DFT results

compound; symmetry; case; expt.; theory; remark; ΔEf [eV/atom]
WTaCAl; R3m; -; -; optB86b-vdW; doubtful: it includes the strain energy of another functional's geometry; -0.19
CaGeCO; P3m1; -; -; MACE-MPA-0 (machine-learned potential); -; -0.28
monoclinic BiSb3SeTe5; Cm; -; -; PBEsol+D3; doubtful: it includes the strain energy of another functional's geometry; -0.12
cubic TaAlMg2O6; Fm-3m; -; -; GGA-PBE; -; -2.45
tetragonal RuWO4; P-421m; -; -; revTPSS; doubtful: it includes the strain energy of another functional's geometry; -1.49
hexagonal ZrSi (zirconium monosilicide); P63/mmc; -; ZrSi (orthorhombic): formation enthalpy -35.4 kcal/mol, or -0.768 eV/atom; GGA-PBEsol; -; -0.24
hexagonal BiMoBr; P-6m2; -; -; PBE+D3(BJ); -; 0.15
tetragonal MnNb2B2; P4/mbm; FM ordering; -; GGA-PBE; doubtful: it includes the strain energy of another functional's geometry; -0.65
tetragonal AlScLu2O6; P4/mmm; -; -; GGA-PBEsol; -; -3.15
rhombohedral CuAlO2 (copper aluminum oxide); R-3m; -; -; MACE-MPA-0 (machine-learned potential); -; -1.90
half-Heusler NiDySb; -; -; -; GGA-PBEsol; doubtful; -0.87
PdNiCuAg; Cm; -; -; GGA-PBE; -; 0.10
rhombohedral ordered Ga0.5Al0.5N; R-3m; -; -; GGA-PBEsol; -; -0.76
trigonal K2SnF6 (potassium hexafluorostannate); P-3m1; -; -; DFT-LDA; doubtful: it includes the strain energy of another functional's geometry; -2.87
monoclinic Sn2SiGe3; Cm; -; -; r²SCAN; -; 0.06
SnSiC2; P63mc; -; -; GGA-PBEsol; -; 0.40
MoAg; P-6m2; -; -; r²SCAN; -; 0.56
rhombohedral Mg2PBr; R3m; -; -; DFT-LDA; -; -0.85
monoclinic copper(II) fluoride; -; -; formation enthalpy -544 kJ/mol, or -1.88 eV/atom (298 K, thermochemical tables); DFT-LDA; "not the ground state; doubtful: it includes the strain energy of another functional's geometry"; -1.61
monoclinic AlB5P6; Cm; -; -; TPSS; doubtful: it includes the strain energy of another functional's geometry; -0.30
trigonal Ga3InTeSe3; P3m1; -; -; PBE+D3; doubtful: it includes the strain energy of another functional's geometry; -0.49
InGaAlP3; Cm; Cm order with 57% unlike pairs; -; DFT-LDA; doubtful: it includes the strain energy of another functional's geometry; -0.38
tetragonal TeO2Se; P4/mmm; -; -; GGA-PBE; -; -0.12
ScAlN2; R3m; -; -; r²SCAN; -; -1.64